Simulation summary

When a sheet of α-SnSe in Pnma (2 layers) is calculated with r2SCAN, the electron affinity is 3.48 eV. Measurements on SnSe (orthorhombic (GeS-type, Pnma)) find an electron affinity of 4.03 eV ((100) face, photoemission plus optical absorption).
We ran PBEsol on SnWO₄(110) surface in I4₁md, no. 109 (thickness t = 4.8 Å) and found that its surface formation energy is -0.14 J/m2.
We ran PET-OMat-S+D3(BJ) (machine-learned potential) on BiSbSeTe2 in P2/m and found that its bulk modulus B is 34 GPa.
We ran PBEsol on Cd5S2Se2Te in I-4m2 and found that its electron effective mass is 0.06 m_e.